DFT results

Measurements on YTiGe (I4/mmm) find a volume of 20.85 Å³/atom (diffraction). r2SCAN+rVV10 gives YTiGe (I4/mmm, no. 139) a mean atomic volume of 21.0 Å^3/atom.
r2SCAN+rVV10 gives RbPt2Se3 (R-3m, no. 166) a formation energy per atom of -0.73 eV atom⁻¹.
HSE06 predicts that Cu2HgSnTe2Se2 (C2, no. 5) has a computed energy band gap of 0.37 eV.
RPBE gives the V2WO6 (103) surface (P42/mnm, no. 136) (slab: large) a RPBE-calculated hydrogen adsorption energy ΔE_H* of -0.01 eV, a RPBE-calculated nitrogen adsorption energy ΔE_N* of 0.79 eV and a DFT-RPBE ΔΔE_ads(H − N) of -0.805 eV.
r2SCAN+rVV10 gives FeAl31Bi16P16 (C2, no. 5) a shear modulus G of 36 GPa and a modulus of elasticity of 91 GPa.
HSE06+D3 predicts that ZnAlSbTe (R3m, no. 160) has a mean atomic volume of 27.8 Å^3/atom.
r2SCAN predicts that Co2Sn3S3 (R-3, no. 148) has a total magnetic moment per atom of 0.00 μB/atom.
PBEsol gives the Bi2Os2O7 pyrochlore (111) surface a surface energy per unit area of 1.09 J/m².
r2SCAN gives ZrTi (Pmma) a mean atomic volume of 20.5 Å^3/atom.
r2SCAN gives MoPd3 (R-3m) a mean atomic volume of 15.0 Å^3/atom.
r2SCAN, with faces that a learned potential relaxed and DFT didn't predicts that Sr2Cu(BO3)2 (P21/c, no. 14) has a nanoparticle formation energy ΔE_f at a size of 5 nm, using slab models relaxed only with a machine-learned interatomic potential of -2.527 eV atom⁻¹.
r2SCAN+U (on a learned potential's structures, which DFT didn't relax again where its forces were small, with any size correction from that potential's own relaxations) gives hexagonal perovskite BaNiO3 (remark: here with no correction for the supercell's size) an interstitial Cu migration barrier along the lowest-energy path of 0.911 eV.
In the lab, PbBi2S4 (Pnma) shows a volume of 25.19 Å³/atom (diffraction). HSE06+D3 gives PbBi2S4 (R-3m, no. 166) a mean atomic volume of 24.9 Å^3/atom.
r2SCAN gives the (11-20) surface of Zr3Ti2Si3 (P63/mcm) a surface energy per unit area of 2.36 J/m².
r2SCAN predicts that Pr3Ni4Ga4 (Immm, no. 71) has a ρ_calc of 7.40 g/cm^3, an energy relative to competing phases of 45 meV per atom and an electronic DOS g(E_F) of 0.79 per eV per atom.
r2SCAN predicts that Sm2RhAl4Ge2 (I4/mmm) (remark: 4f moments left out) has a total magnetic moment per atom of 0.00 μB/atom.
r2SCAN predicts that MnAlSi (I4mm, no. 107) has a ρ_calc of 5.13 g/cm^3, an energy relative to competing phases of 30 meV per atom and a cohesive energy of 4.12 eV atom⁻¹.
r2SCAN predicts that MnP-type RhSb has a bulk modulus B of 147 GPa.
HSE06 gives Rb2ZnSnTe4 (I-42m) a computed energy band gap of 1.58 eV.
r2SCAN gives the Sr3Ag2Ga9 (013) surface (Immm, no. 71) a work function φ of 3.04 eV.
RPBE predicts that ordered Hf0.25Zr0.75 (P63/mmc, no. 194) (remark: −1.80 eV and −1.88 eV on other faces) has an OH adsorption energy (RPBE) of -2.16 eV.
r2SCAN+rVV10 predicts that SrRuB (P4/nmm, no. 129) has a formation energy per atom of -0.31 eV atom⁻¹.
Measurements on LaAlO3 (Pm-3m) find a volume of 11.08 Å³/atom (diffraction). HSE06 predicts that cubic LaAlO3 (Pm-3m, no. 221) has a mean atomic volume of 10.8 Å^3/atom.
r2SCAN predicts that the Mg2Pt (321) surface (I4/mcm, no. 140) has a surface energy per unit area of 1.22 J/m².